First-principles data

With DFT-r2SCAN, we obtain for SnCoHf (P$\bar{6}$2m) a calculated band gap of 0.0 eV.

Calculations on Mg$_4$PCl$_5$ (C2/m) with DFT-HSE06 yield a calculated band gap of 2.9 eV.

With DFT-HSE06, we obtain for PbSnS2 (Pmc21) a calculated band gap of 1.2 eV. Measurements on PbSnS2 (Pnma) find an optical gap of 1.05 eV.

Calculations on ordered RhSn$_{0.5}$Ge$_{0.5}$ (P2$_1$/c) with DFT-r2SCAN yield a calculated band gap of 0.0 eV.

With DFT-HSE06, we obtain for NO$_6$Cl (C2/c) a calculated band gap of 3.8 eV.

Calculations on CoMnCa$_2$Si$_2$ (P$\bar{4}$m2) (spin-unpolarized) with DFT-r2SCAN yield a calculated band gap of 0.0 eV.

With DFT-r2SCAN, we obtain for SrGeF$_6$ (R$\bar{3}$m) a calculated band gap of 6.8 eV.

With DFT-r2SCAN, we obtain for RhGaCl$_6$ (P4$_3$32) a calculated band gap of 2.5 eV.

Calculations on TaBaO$_2$N (P4/mmm) with DD-r2SCANH with spin-orbit coupling yield a calculated band gap of 1.5 eV. As measured, TaBaO2N (cubic perovskite, Pm-3m) has a band gap of 1.8 eV (powder, diffuse reflectance).

Calculations on PaLiO$_3$ (R$\bar{3}$m) with r2SCAN+rVV10 yield a calculated band gap of 3.6 eV.

With DFT-HSE06, we obtain for RbHS (P2$_1$/m) a calculated band gap of 4.3 eV.

Calculations on Pb2Zn(BO3)2 (R-3) with DFT-HSE06 yield a calculated band gap of 4.0 eV.

Calculations on chalcopyrite NaPN$_2$ with DFT-HSE06 yield a calculated band gap of 6.2 eV.

With DFT-HSE06, we obtain for K3YV2O8 (P-3m1) a calculated band gap of 5.0 eV.

With r2SCAN+rVV10, we obtain for SnNb$_2$TiH$_2$ (Ama2) a calculated band gap of 0.0 eV.

Calculations on Ti3Cd2 (P-3m1) with DFT-r2SCAN yield a calculated band gap of 0.0 eV.